Calculated properties

Q: What does r2SCAN give for a (11-20) film of PtCo (about 8 Å thick ({110} on the underlying cubic axes), with Ni for the outermost Co)?
A: The density of states N(E) averaged over approximately E<sub>F</sub> ± 0.2 eV is 0.912 states/eV per atom, the spin polarization near E<sub>F</sub> is -67.90 % and the maximum site-projected spin moment is 2.110 Bohr magnetons.

Task: estimate the PBEsol result for HfSi2N4 [Pm].
Answer: calculated electronic band gap 2.28 eV

Task: estimate the PBEsol result for Cd<sub>4</sub>Mg<sub>4</sub>S<sub>4</sub>Te<sub>3</sub>Se [Imm2, orthorhombic].
Answer: avg. distance from Te to its 4 NNs 2.747 Å

Q: What does PW91 give for the (11-20) surface of In<sub>2</sub>NAs [R3m, rhombohedral] (3.9 Å film)?
A: The electron affinity is 3.88 eV.

Task: estimate the PBE result for the (11-20) surface of wurtzite gallium antimonide (6.6 Å film).
Answer: calculated electronic band gap 0.58 eV
In the lab, GaSb (P63mc) shows a band gap of 0.84 eV (nanostructure, monochromated valence EELS onset).

Q: What does PBEsol give for P substituting for O (next to 1 Si) in HfSiO4 [Cmmm] (6.25% P)?
A: The cell spin magnetic moment is 1 Bohr magnetons and the maximum site-projected spin moment is 0.263 Bohr magnetons.

Q: What does rev-vdW-DF2 give for a neutral W antisite on the Se site (next to 3 W) in WTaSe<sub>4</sub> [P-6m2, hexagonal] (24-atom cell, from the pure elements)?
A: The defect formation enthalpy ΔH<sub>f</sub> is 5.04 eV.

Q: What does PBEsol give for the (010) surface of ordered Cd<sub>0.25</sub>Zn<sub>0.75</sub>S [Amm2, orthorhombic] (9.3 Å film)?
A: The surface energy σ is 1.39 J m-2.

Task: estimate the PBEsol result for a sheet of platinum(IV) sulfide [P-3m1, trigonal] (4 layers).
Answer: calculated E<sub>g</sub> (direct) 0.957 eV

Task: estimate the LDA result for a neutral N vacancy (site 1 of 3) in YSc4N5 [Immm] (30-atom cell, from the pure elements) (remark: doubtful: it includes the strain energy of another functional's geometry).
Answer: defect formation enthalpy ΔH<sub>f</sub> 3.67 eV

Q: What does LAK give for a sheet of SnZrS<sub>4</sub> [C2/m, monoclinic] (1 layer)?
A: The calculated E<sub>g</sub> (direct) is 1.562 eV.

Task: estimate the AM05 result for a neutral Al antisite on the Ga site (site 4 of 4) in ordered Ga<sub>0.75</sub>Al<sub>0.25</sub>Sb [Cm, monoclinic] (32-atom cell, from the pure elements) (remark: doubtful: it includes the strain energy of another functional's geometry).
Answer: defect formation enthalpy ΔH<sub>f</sub> 0.11 eV

Task: estimate the HSEsol result for the (11-20) surface of GeSi<sub>2</sub> [P3m1, trigonal] (7.9 Å film, hydrogen-capped).
Answer: calculated E<sub>g</sub> (direct) 1.835 eV

Q: What does PW91 give for a neutral Al antisite on the Sb site in ordered AlAs<sub>0.5</sub>Sb<sub>0.5</sub> [R3m, rhombohedral] (28-atom cell, from the pure elements) (remark: doubtful: it includes the strain energy of another functional's geometry)?
A: The defect formation enthalpy ΔH<sub>f</sub> is 2.33 eV.

Task: estimate the PBE+D3(BJ) result for 15R-SiC [R3m].
Answer: calculated max. energy gap near E<sub>F</sub> 1.947 eV and calculated E<sub>LUMO</sub> − E<sub>HOMO</sub> 1.947 eV
Experimentally, it has a band gap of 2.99 eV (15R, indirect, exciton gap).

Task: estimate the rVV10 result for brucite (H<sub>2</sub>MgO<sub>2</sub>).
Answer: volume per atom 8.2 A^3/atom
Experiment gives it a volume of 8.15 Å³/atom (diffraction).